The (100) surface plane of Fe2PdAl2B2 (Cmmm) (film thickness 7.2 Å) was studied in PBEsol, where its magnetic moment equals 0.34 μ_B/atom. Within optB88-vdW, the (110) surface plane of Fe5Ir (P4/mmm) (film thickness 7.9 Å) is found to have a magnetic moment of 2.36 μ_B/atom. The (110) surface plane of ScTiCo2 (Fm-3m) (film thickness 8.5 Å) was studied in optPBE-vdW, where its magnetic moment equals 0.00 μ_B/atom. Within r2SCAN, the (110) surface plane of Fe7Co (Fmmm) (film thickness 5.9 Å) is found to have a magnetic moment of 2.74 μ_B/atom. The (110) surface plane of PdCrO4 (I41md) (film thickness 4.5 Å) was studied in MGGAC, where its magnetic moment equals 0.00 μ_B/atom. Within r2SCAN, the (010) surface of Co5Pt6Cu (Cmmm) (5.7 Å film) is found to have a magnetic moment of 1.12 μ_B/atom. Within r2SCAN, the (11-20) surface plane of KSmS2 (R-3m) (film thickness 4.1 Å) is found to have a magnetic moment of 1.25 μ_B/atom. A (110) film of Ir2Co (about 9 Å thick ({100} on the underlying cubic axes), with Rh for the outermost Co) was studied in HSE06, where its magnetic moment equals 0.30 μ_B/atom. ZrMnP (Pnma) was studied in PBEsol, where its magnetic moment equals 0.62 μ_B/atom. In experiments on it, the saturation moment per atom is 0.6 μB (orthorhombic TiNiSi-type, 2 K, magnetometry). Within SOGGA, the (110) surface of MnFe5Ni4 (P4mm) (6.9 Å film) (remark: doubtful: the run may have ended in a false, metastable or unconverged electronic or spin state) is found to have a magnetic moment of 1.75 μ_B/atom. Within AM05, Mn5Fe2Ni3 (P4/mmm) is found to have a magnetic moment of 1.88 μ_B/atom. Within PBEsol, the (110) surface of CoNi3 (P4/mmm) (6.9 Å film) is found to have a magnetic moment of 0.93 μ_B/atom.